Simulation summary

Task: estimate the DFT-PBEsol result for Pb2SeTe (space group R-3m).
Answer: calculated width of the largest electronic gap close to EF 0.417 eV and calculated electronic gap between occupied and empty levels 0.417 eV
As measured, PbSe0.5Te0.5 (alloy, Fm-3m) has a band gap of 0.3 eV (300 K, optical gap).

Q: What does optB86b-vdW give for Zr substituting for Ti in Na2TiMoO6 (space group R3) (1 in 4)?
A: The calculated width of the largest electronic gap close to EF is 1.954 eV and the calculated electronic gap between occupied and empty levels is 1.954 eV.

Task: estimate the PBE+D3(BJ) result for a neutral S-site vacancy (site 2 of 2) in SnSSe (space group P3m1) (simulation box of 24 atoms).
Answer: calculated width of the largest electronic gap close to EF 0.510 eV and calculated electronic gap between occupied and empty levels 0.510 eV
When SnSSe (alloy, P-3m1) is measured, the band gap is 1.59 eV (nanostructure, diffuse reflectance).

Q: What does HSE06@PBE give for a neutral S-site vacancy in BaLi₂GeS₄ (space group I4̄2m) (simulation box of 32 atoms)?
A: The calculated width of the largest electronic gap close to EF is 2.476 eV and the calculated electronic gap between occupied and empty levels is 2.476 eV.
In the lab, undoped BaLi2GeS4 (I-42m) shows a band gap of 3.66 eV (powder).

Q: What does DFT-PBEsol give for GaAlO₃ (space group R32)?
A: The calculated width of the largest electronic gap close to EF is 4.013 eV and the calculated electronic gap between occupied and empty levels is 4.013 eV.
In the lab, GaAlO3 (alloy, R-3c) shows a band gap of 6.45 eV (film, XPS energy-loss onset).

Task: estimate the PBE0 result for a B atom occupying a Ge lattice site (site 2 of 2) in GeO₂ (space group Cmmm) (biaxial ε∥ = +0.75% on (110), 25% B).
Answer: calculated width of the largest electronic gap close to EF 1.579 eV, calculated electronic gap between occupied and empty levels 1.423 eV, total magnetic moment per cell 1 μB and highest spin magnetic moment among all atomic sites 0.523 μB
As measured, undoped GeO2 (rutile, P42/mnm) has a band gap of 4.6 eV.

Task: estimate the HSE06@PBE result for Sn₃N₄ (space group P31c).
Answer: calculated width of the largest electronic gap close to EF 1.415 eV and calculated electronic gap between occupied and empty levels 1.415 eV
When Sn3N4 (Fd-3m) is measured, the band gap is 1.6 eV (powder, soft X-ray absorption and emission spectroscopy).

Task: estimate the PBE+D3(BJ) result for a neutral H vacancy in Sr2H2ClBr (space group P4mm) (24-atom cell).
Answer: calculated width of the largest electronic gap close to EF 2.848 eV and calculated electronic gap between occupied and empty levels 0.923 eV

Q: What does DFT (LDA) give for a neutral Zn-site vacancy in ordered Cd₀.₅Zn₀.₅S (space group R3m) (simulation box of 28 atoms)?
A: The calculated width of the largest electronic gap close to EF is 1.624 eV and the calculated electronic gap between occupied and empty levels is 0.000 eV.

Q: What does PBE0 give for neutral interstitial O in TiO₂ (space group Imma) (+3% biaxial strain in the (100) plane, 30-atom supercell)?
A: The calculated width of the largest electronic gap close to EF is 4.698 eV and the calculated electronic gap between occupied and empty levels is 4.698 eV.
As measured, undoped TiO2 (anatase, I41/amd) has a band gap of 3.2 eV (bulk).

Q: What does DFT-PBEsol give for a neutral O vacancy (site 5 of 6) in Zn3InGaO6 (space group R3m) (33-atom cell)?
A: The calculated width of the largest electronic gap close to EF is 0.554 eV and the calculated electronic gap between occupied and empty levels is 0.554 eV.
Experiment gives Zn3InGaO6 (amorphous) an optical gap of 2.95 eV (298 K, nominal target composition, film Zn content differs, Tauc plot).

Task: estimate the DFT-PBE result for a vanadium atom occupying a Ti lattice site in cubic perovskite SrTiO₃ (dopant: V, 25%).
Answer: calculated width of the largest electronic gap close to EF 1.245 eV and calculated electronic gap between occupied and empty levels 0.000 eV
As measured, undoped SrTiO3 (cubic perovskite, Pm-3m) has a band gap of 3.2 eV.

Q: What does rev-vdW-DF2 give for a neutral Hf-site vacancy in HfSnS₄ (space group P3̄m1) (simulation box of 24 atoms) (remark: doubtful: the moment doesn't fit the electron count, so bands are partly filled on this k-mesh)?
A: The calculated width of the largest electronic gap close to EF is 0.543 eV and the calculated electronic gap between occupied and empty levels is 0.000 eV.

Q: What does DFT-PBEsol give for a neutral N-site vacancy (next to 6 Sc) in Y₂Sc₂AlN₅ (space group R3̄m) (simulation box of 30 atoms)?
A: The calculated width of the largest electronic gap close to EF is 0.651 eV and the calculated electronic gap between occupied and empty levels is 0.000 eV.

Q: What does rev-vdW-DF2 give for a neutral S-on-Mo antisite in WMoS4 (space group P-3m1) (48-atom cell)?
A: The calculated width of the largest electronic gap close to EF is 0.264 eV and the calculated electronic gap between occupied and empty levels is 0.000 eV.
As measured, undoped WMoS4 (alloy, P63/mmc) has a band gap of 1.4 eV (photoluminescence at ambient conditions).

Q: What does PBE0 give for Bi2V2O7Cl (space group P1) (close pair) (remark: doubtful)?
A: The calculated width of the largest electronic gap close to EF is 3.022 eV.

Task: estimate the rSCAN result for a neutral Sn-site vacancy in CdSnO₃ (space group C2/m) (simulation box of 30 atoms).
Answer: calculated width of the largest electronic gap close to EF 0.604 eV and calculated electronic gap between occupied and empty levels 0.000 eV
As measured, undoped CdSnO3 (Pnma) has a band gap of 3.0 eV (powder).

Task: estimate the HSE06@PBE result for a neutral As antisite on the Al site in In₂AlAs₃ (space group I4̄m2) (simulation box of 30 atoms) (remark: doubtful: the step to a band edge, which was taken from another method's bands, may not hold here).
Answer: calculated width of the largest electronic gap close to EF 0.988 eV and calculated electronic gap between occupied and empty levels 0.988 eV

Task: estimate the DFT-PBEsol result for Li₄Zn₄As₃P (space group P4̄3m).
Answer: calculated width of the largest electronic gap close to EF 0.599 eV and calculated electronic gap between occupied and empty levels 0.599 eV

Task: estimate the DFT-HSE06 result for TiSiN₂O (space group Cc).
Answer: calculated width of the largest electronic gap close to EF 3.811 eV and calculated electronic gap between occupied and empty levels 3.811 eV

Task: estimate the PBEsol+D3 result for SnSi₂O₆ (space group C2/c).
Answer: calculated width of the largest electronic gap close to EF 3.047 eV and calculated electronic gap between occupied and empty levels 3.047 eV

Q: What does GFN1-xTB (tight binding) give for GeSi7C8 (space group R3m)?
A: The calculated width of the largest electronic gap close to EF is 2.121 eV and the calculated electronic gap between occupied and empty levels is 2.121 eV.

Q: What does HSE06+D3(BJ) give for Mg2AsBr (space group R3m)?
A: The calculated width of the largest electronic gap close to EF is 0.816 eV and the calculated electronic gap between occupied and empty levels is 0.816 eV.

Q: What does PBE0@PBE give for Cd₂Zn₄S₃Te₃ (space group Cm)?
A: The calculated width of the largest electronic gap close to EF is 2.179 eV and the calculated electronic gap between occupied and empty levels is 2.179 eV.